First-principles data

DFT (PBEsol) gives P2TaNbO8 (space group Immm) a Hill shear modulus of 149.6 GPa, a Young's modulus (Voigt–Reuss–Hill average) of 379.9 GPa and a highest Γ-point phonon frequency of the simulation cell of 812.9 cm-1.
PET-OMAD-S (machine-learned potential) gives Ru7Rh3 (space group P-6m2) a formation energy from the elements of 0.01 eV atom⁻¹.
DFT-LDA gives a (1 0 0) slab of WGeSi (space group I4mm) (8.1 Å thick film) (remark: doubtful: it includes the strain energy of another functional's geometry) a γ_surf of 2.63 J/m^2.
DFT (PBEsol) predicts that a (0 0 1) slab of B1 GaN (6.3 Å thick film) has a γ_surf of 1.06 J/m^2.
DFT (PBE) predicts that Bi_Ta in Ba2TaSnO6 (space group P4/mmm) (on 1 of 4 sublattice sites) has a substitution energy E_sub of 3.67 eV.
DFT (PBEsol) gives YTaO4 (space group P2_1/c) an effective mass of electrons of 0.63 m₀.
r2SCAN+rVV10 gives galena (PbS) (space group Fm-3m) a V/N of 26.2 A^3/atom. Measurements on PbS (Fm-3m) find a volume of 25.91 Å³/atom (150 K, diffraction).
DFT (PBE) gives V_Al^× (site 1 of 3) in Al3BP4 (space group Cm) (supercell of 32 atoms) (remark: doubtful: the cell, or its vacuum, may be too small for this result) a net μ_spin per cell of 0.971 μ_B and a largest on-site spin moment of 0.155 μ_B.
DFT (PBE) predicts that a (1 1 0) slab of NaC (space group I4_1/acd) (12.0 Å thick film) has an average nearest-neighbor distance of 1.909 Å, a film thickness (nucleus to nucleus) of 10.53 Å and a closest atom–atom distance of 1.262 Å.
DFT (PBE) predicts that N_C in MgCNi3 (space group R-3m) (on 1 of 7 sublattice sites) has a lattice constant a of 5.398 Å, a c-axis lattice parameter of 6.619 Å, an average bond length at the dopant site (6 nearest neighbors) of 1.912 Å and a ΔV_atom/V_atom of -0.012 %.
DFT (PBE) predicts that I_Te in NaAuTe (space group P6_3/mmc) (on 1 of 8 sublattice sites) (remark: doubtful: it includes the strain energy of another functional's geometry) has a substitution energy E_sub of 0.24 eV.
AM05 predicts that the (001) surface of Mg4Ni3 (space group C2/m) (10.7 Å film) has a density of electronic states g(E) within roughly 0.2 eV on either side of the Fermi level of 0.709 states/eV per atom.
PET-MAD-S 1.6 (machine-learned potential) predicts that RbKCu6S4 (space group Cm) has a bulk modulus of 47 GPa.
MACE-MPA-0 (machine-learned potential) gives NbWSi4 (space group C2/m) a formation energy from the elements of -0.42 eV atom⁻¹.
DFT-LDA gives a neutral N interstitial in NiAl7 (space group P-1) (32-atom cell) a density of electronic states g(E) within roughly 0.4 eV on either side of the Fermi level of 0.395 states/eV per atom.
HSEsol gives a (0 1 0) slab of orthorhombic Sr2Si (10.3 Å thick film) a calculated band gap of 0.42 eV.